First-principles data

Cu2HPTe4 (space group P1) by r²SCAN (remark: doubtful: it includes the strain energy of another functional's geometry) => formation energy 0.07 eV per atom
CuAgRhY3Mg3 (space group P-6) by HSE06 (remark: doubtful: it includes the strain energy of another functional's geometry) => formation energy -0.45 eV per atom
AlBaO3 (space group Pm-3m) by MACE-MPA-0 (machine-learned potential) => formation energy -2.66 eV per atom
Ir6NbTi5 (space group Immm) by r²SCAN+rVV10 => formation energy -0.92 eV per atom
MoPt2SnTe8 (space group P2/m) by rev-vdW-DF2 => formation energy -0.17 eV per atom
ordered NbSe0.75S1.25 (space group P3m1) by rVV10 => formation energy -1.01 eV per atom
Mo5WTiTa (space group I4mm) by r²SCAN+SOC => formation energy -0.13 eV per atom
ordered Ba0.5Sr0.5Al2Te2Se2 (space group C222) by HSE06 => formation energy -1.24 eV per atom
InCd2AgSe4 (space group Cm) by PET-OMat-S (machine-learned potential) => formation energy -0.51 eV per atom
GaLaH4F2 (space group I4/mmm) by HSE06 (remark: doubtful: it includes the strain energy of another functional's geometry) => formation energy -1.21 eV per atom
LuCa2SbO6 (space group C2/m) by PBEsol => formation energy -2.79 eV per atom
double perovskite NbErBa2O6 by PBEsol => formation energy -3.16 eV per atom
Ta3ZrGe2 (space group Fmm2) by PBEsol => formation energy -0.45 eV per atom
MoTaSSe3 (space group P3m1) by LDA (remark: doubtful: it includes the strain energy of another functional's geometry) => formation energy -0.74 eV per atom
CuTa (space group Cmcm) by r²SCAN+rVV10 (remark: doubtful: it includes the strain energy of another functional's geometry) => formation energy 0.13 eV per atom
IrAuCs2Cl6 (space group Fm-3m) by HSE06 => formation energy -1.11 eV per atom
WPt2Ni2 (space group C2/m) by r²SCAN => formation energy -0.21 eV per atom
Zn2BaSi (space group R3m) by r²SCAN+SOC => formation energy -0.22 eV per atom
GeHf4S7Se3 (space group P3m1) by r²SCAN (remark: doubtful: it includes the strain energy of another functional's geometry) => formation energy -1.44 eV per atom
Mo2WSi2C5 (space group P3m1) by MS2 (remark: doubtful: it includes the strain energy of another functional's geometry) => formation energy 0.44 eV per atom
PtMn2Cr (space group Fm-3m) by PBEsol (remark: doubtful) => formation energy -0.03 eV per atom
CdAg2SiSe2Te2 (space group Pc) by PBEsol => formation energy -0.21 eV per atom
IrBaGe (space group P4/nmm) by r²SCAN => formation energy -0.69 eV per atom
AlCdCuS3 (space group Cm) by LDA (remark: doubtful: it includes the strain energy of another functional's geometry) => formation energy -0.82 eV per atom
Cr2N (space group P42/mnm) by MS-B86bl => formation energy -0.03 eV per atom [experiment: Cr2N (P-31m): formation enthalpy = -26.3 kcal/mol (298 K)]
TaLaSr2O6 (space group R-3) by AM05 => formation energy -3.05 eV per atom
CrZrMg2N4 (space group P2/m) by PET-OMat-S (machine-learned potential) => formation energy -0.98 eV per atom
wurtzite-stannite SnZnCu2S4 by PBEsol => formation energy -0.49 eV per atom [experiment: SnZnCu2S4 (I-4): formation enthalpy = -468 kJ/mol (at 298 K, by reaction calorimetry from simple sulphides)]
ZnLaGe (space group P63/mmc) by rev-vdW-DF2 => formation energy -0.70 eV per atom
GaCd3In4Zr8 (space group I4/mmm) by PET-OMat-S (machine-learned potential) => formation energy -0.26 eV per atom
Ta2In (space group I4/mmm) by HSE06 => formation energy 0.05 eV per atom
PoBiBr (space group P3m1) by HSE06+D3(BJ) => formation energy -0.57 eV per atom